DFT results

Hf4CP4(100) slab (space group No. 139), 4.5-Å-thick slab | PBEsol | ionization energy 4.39 eV
L12 Ni3Fe (space group Pm-3m), (111) surface, 6.0 Å film | PW91 | density of states within about 0.2 eV of the Fermi level 0.961 states/eV per atom | largest spin moment on one atom 2.912 μB
InGa4N5 (space group No. 160), neutral V_Ga center (site 4 of 4), supercell of 30 atoms | RPBE | net spin moment of the cell 3 μB | largest spin moment on one atom 0.620 μB
In2Te5 (space group I4/m) | PBEsol | calculated band gap 0.73 eV
SnSi2Ge3(010) slab (space group No. 44), hydrogen-terminated film, 18.2 Å thick | PET-MAD-S 1.6 (machine-learned potential) | surface energy relative to the bulk and H2 molecules 0.335 J/m²
GaAlO3 (space group No. 161), F_O center, with 8.33% fluorine | LDA | calculated widest gap near the Fermi level 3.002 eV | calculated gap between filled and empty levels 0.000 eV; vs expt.: GaAlO3 (alloy, R-3c): band gap = 6.45 eV (film, XPS energy-loss onset)
W2Mo (space group C2/m), (100) surface, 19.1 Å film | EAM (force field) | surface energy 2.68 J/m2
B2 RuAl (space group Pm-3m), (110) surface, 16.8 Å film | r2SCAN+rVV10 | density of states within about 0.2 eV of the Fermi level 0.828 states/eV per atom
Hf3TiN4 (space group No. 139), neutral V_Ti center, supercell of 32 atoms | PBE | density of states within about 0.4 eV of the Fermi level 0.319 states/eV per atom
Nb2C, (10-10) thin film, ≈8-Å-thick layer | LDA | density of states within about 0.2 eV of the Fermi level 0.850 states/eV per atom
MoSTe (space group No. 156), Mo-site vanadium (site 4 of 4), with 8.33% vanadium | vdW-DF-cx | calculated gap between filled and empty levels 0.000 eV
B2 TiOs(110) slab (space group No. 221), 6.5-Å-thick slab | PBEsol | surface energy 3.24 J/m2
Zr4CN3(010) slab (space group No. 12), 4.8-Å-thick slab | MACE-MPA-0 (machine-learned potential) | surface energy 2.50 J/m2
hexagonal Li3P(10-10) slab, 14.6-Å-thick slab | HSE06 | ionization energy 4.17 eV
Hf5ScFeSb2 (space group No. 38) | PBEsol | density 11.33 g/cm³ | mean distance to the nearest neighbour 2.735 Å | lattice constant a 3.591 Å | lattice constant b 13.37 Å | lattice constant c 7.554 Å | mean distance from Sc to its 2 nearest neighbours 2.724 Å
rock-salt LiH(001) slab, 16.1-Å-thick slab | PBE | surface energy 0.32 J/m2
InAs, (110) thin film, ≈9-Å-thick layer | PBE | ionization energy 4.89 eV
Sn3CuO4 (space group P4mm), Al substituting for Cu, 1 in 4 | LDA (remark: doubtful: it includes the strain energy of another functional's geometry) | substitution energy -3.93 eV
Fe2GeSi (space group P21) | PBEsol | energy of formation -0.38 eV/atom
Al2PAs(11-20) slab (space group No. 156), 5.9-Å-thick slab | HSE06 | electron affinity 4.27 eV
alpha-Ti2O3(0001) slab, 9.3-Å-thick slab | PBEsol | surface energy 1.84 J/m2
SnBiSbTe4 (space group No. 11) | r2SCAN+rVV10 (remark: doubtful: it includes the strain energy of another functional's geometry) | energy of formation -0.22 eV/atom
TiNbRu4Al2 (space group P4/mmm), Ga substituting for Al (site 1 of 2), 1 in 8 | r2SCAN | substitution energy 0.60 eV
WMo2Si6 (space group No. 21) | MACE-MPA-0 (machine-learned potential) | energy of formation -0.41 eV/atom